DFT results

tetragonal Nb6CoRh (#115)
functional: PBEsol
density of states within about 0.4 eV of the Fermi level: 0.983 states/eV per atom

cubic UPdPt4 (#216)
functional: PBEsol
density: 18.56 g/cm³
mean distance to the nearest neighbour: 2.755 Å
lattice constant a: 7.383 Å
mean distance from the Pt site to its 6 nearest neighbours: 2.610 Å

triclinic C10Br22 (#2)
functional: LDA
remark: doubtful: the cells may differ in a second way, such as a distortion that only some of them made, so their differences needn't come from the stated change
theoretical band gap: 0.00 eV

trigonal In6N4PAs (#156), -2% biaxial strain parallel to (0001)
functional: r²SCAN
volume: 18.5 Å³ per atom

monoclinic Y6As2Sb3Bi (#12)
functional: r²SCAN
shortest distance from As to its first shell of neighbours: 2.935 Å
longest distance from As to its first shell of neighbours: 2.988 Å

orthorhombic CoGaGe (#62)
functional: vdW-DF-cx
remark: doubtful: it includes the strain energy of another functional's geometry
energy of formation: -0.22 eV per atom

NbCdI4 (C2/m)
functional: r2SCAN+rVV10
theoretical band gap: 0.00 eV

tetragonal YZr4TiGe4 (#83)
functional: PBEsol
remark: without LO-TO splitting
top optical phonon: 255 cm⁻¹

Au4Ag3In3Sn2 (R3m)
functional: optPBE-vdW
density of states within about 0.4 eV of the Fermi level: 0.349 states/eV per atom

Mn2IrCo2PtAl2 (P-4m2)
functional: SevenNet-0 (machine-learned potential)
energy of formation: -0.55 eV per atom

orthorhombic Sr2Cu2O5 (#55), +2.4% uniaxial strain parallel to [100]
functional: PET-OMAD-S (machine-learned potential)
volume: 12.2 Å³ per atom

cubic Pt3Al (#221), +1.6% biaxial strain parallel to (110)
functional: PBEsol
density of states within about 0.2 eV of the Fermi level: 0.675 states/eV per atom
mean Fermi velocity: 3.815 10⁵ m/s
energy relative to the unstrained cell: 10.06 meV/atom
mean in-plane stress, positive in tension: 6.714 GPa

rhombohedral CsI3 (#166)
functional: DD-r2SCANH
theoretical band gap: 4.26 eV
measured: CsI3 (Pnma): band gap 1.79 eV (single crystal)

monoclinic NiFe2Se4 (#12), -0.75% biaxial strain parallel to (001)
functional: PET-OMat-S (machine-learned potential)
energy relative to the unstrained cell: 0.995 meV/atom
mean in-plane stress, positive in tension: -1.248 GPa

trigonal C6H10O3 (#145)
functional: r2SCAN+D3(BJ)
theoretical smallest direct gap: 5.048 eV

tetragonal SrPt2AlGe (#129), lattice parameters set to SrPt2SnGe values
functional: HLE17
density of states within about 0.2 eV of the Fermi level: 0.518 states/eV per atom

La2NiVO6 (R-3), at 4.5 GPa
functional: PBEsol+SOC
density of states within about 0.2 eV of the Fermi level: 0.502 states/eV per atom
largest spin moment on one atom: 1.374 μB
largest orbital moment on one atom, in size: 0.120 μB

Ag3BiSe4 (C2/m)
functional: PBEsol
energy of formation: -0.13 eV per atom

Sn4GeTe5 (I4/mmm), +3% uniaxial strain along [001], other dimensions held
functional: PET-OMAD-S (machine-learned potential)
energy relative to the unstrained cell: 9.061 meV/atom
uniaxial stress, positive in tension: 3.073 GPa

tetragonal CaIn2Pb (#123)
functional: r²SCAN
theoretical band gap: 0.00 eV

monoclinic FeTaNbO6 (#8), 120-degree spiral spin configuration
functional: HSE06
net moment: 0.00 μB per atom

CdGeTeO6 (P-31c)
functional: PBEsol
energy relative to the P312 order: -0.294 meV/atom

tetragonal Ba2FeF6 (#139), nonmagnetic calculation
functional: LDA+U
theoretical band gap: 3.47 eV

orthorhombic FrKMnF5 (#47), +3.6% [001]/[100] shear strain
functional: PBEsol
remark: doubtful
hole mass (harmonic mean over directions): 2.080 m_e

wurtzite-kesterite Cu2ZnSiS4, -1.5% uniaxial strain parallel to [100]
functional: PBEsol
mean electron mass: 0.21 electron masses

trigonal CaSbAsO6 (#162)
functional: AM05
theoretical smallest direct gap: 3.094 eV

CuInSiTe4 (I-4)
functional: DD-RSH-CAM
theoretical smallest direct gap: 1.998 eV

monoclinic InB3NP3 (#6)
functional: PBEsol
volume: 13.1 Å³ per atom

tetragonal Al4NPAs2 (#115)
functional: r²SCAN
remark: doubtful
mean electron mass: 0.27 electron masses

Heusler TiCo2Al (#225)
functional: PBEsol+SOC
net moment: 0.24 μB per atom
measured: saturation moment per atom 0.177 μB (at 4.2 or 5 K)

Hg3CdS2Se2 (Cmm2)
functional: r²SCAN
shear modulus (Hill average): 13.69 GPa
Young's modulus (Hill average): 37.90 GPa
Poisson's ratio (Hill average): 0.384
longitudinal speed of sound in a polycrystal: 3.216 km/s
transverse speed of sound in a polycrystal: 1.397 km/s
elastic Debye temperature: 155.3 K

trigonal V2W2S7Te (#156)
functional: r2SCAN+D3(BJ)
density of states within about 0.4 eV of the Fermi level: 0.187 states/eV per atom
spin polarisation near the Fermi level: -46.70 %
largest spin moment on one atom: 1.000 μB